DFT results

ScInAlN3 [P3m1] | DFT-PBEsol | volume per atom 10.7 Å³/atom
CsSnFBr2 [P2_1/m, No. 11], at 6 GPa | BEEF-vdW | volume per atom 27.1 Å³/atom
Hf2GaC [R-3m, No. 166] | PET-MAD-S 1.6 (machine-learned potential) | volume per atom 16.2 Å³/atom
Pb5SeTe4 [R3m] | DFT-PBEsol | volume per atom 42.0 Å³/atom
TaNiGe [P63mc] | MS-B86bl | volume per atom 14.2 Å³/atom
α-gallium(III) oxide [R-3c, No. 167] | hybrid DFT (HSE06) | volume per atom 9.6 Å³/atom; vs measured: Ga2O3 (C2/m): volume 10.44 Å³/atom (273 K, diffraction)
BaMn2Bi2 [I4/mmm, No. 139], at 0.5 GPa | DFT-PBEsol | volume per atom 26.9 Å³/atom
SrN6 [Fddd, No. 70] | DFT-PBEsol | volume per atom 14.7 Å³/atom
MgPb3Sn2S6 [P3m1, No. 156] | DFT (r2SCAN) | volume per atom 24.4 Å³/atom
ZrTi2Se6 [P-3m1, No. 164] | r2SCAN+D3(BJ) | volume per atom 23.0 Å³/atom
rhombohedral antimony [R-3m, No. 166], +0.5% biaxial strain in the (11-20) plane | hybrid DFT (HSE06) | volume per atom 31.4 Å³/atom; vs measured: unstrained Sb (R-3m): volume 30.21 Å³/atom (299 K, diffraction)
CsRb2TaTe4 [I-42m] | DFT (r2SCAN) | volume per atom 45.5 Å³/atom
Mg2CdZnO4 [P4mm, No. 99] | BLYP | volume per atom 11.5 Å³/atom
PdAu2InSb [P3m1, No. 156] | MACE-MPA-0 (machine-learned potential) (remark: doubtful: it relaxed to a cell whose proportions differ from the given one's by over 8%) | volume per atom 21.9 Å³/atom
LuSH [P63/mmc] | DFT-PBEsol | volume per atom 13.6 Å³/atom
Ni2CuAl [Pmmm, No. 47] | AM05 | volume per atom 11.2 Å³/atom
BaCo2As2 [Fmmm, No. 69] | DFT-PBEsol (remark: doubtful: it relaxed to a cell whose proportions differ from the given one's by over 8%) | volume per atom 18.6 Å³/atom
ZrRu4Zn2Ge [P4/mmm, No. 123] | PET-OMat-S (machine-learned potential) | volume per atom 14.7 Å³/atom
CsAgI2 [P4/nmm, No. 129] | r2SCAN+D3(BJ)+SOC | volume per atom 42.0 Å³/atom
InPS2Se2 [P1, No. 1] | r2SCAN+SOC | volume per atom 27.0 Å³/atom
GeSiO4 [C222_1, No. 20] | PET-OMAD-S (machine-learned potential) | volume per atom 14.6 Å³/atom
Au2PdCuIn2 [C2] | DFT-PBEsol | volume per atom 17.4 Å³/atom
CsCl-type VRu | PET-OMat-S (machine-learned potential) | volume per atom 13.6 Å³/atom; vs measured: volume 13.37 Å³/atom (diffraction)
Pd5Zn [Cmmm, No. 65] | optB86b-vdW | volume per atom 14.6 Å³/atom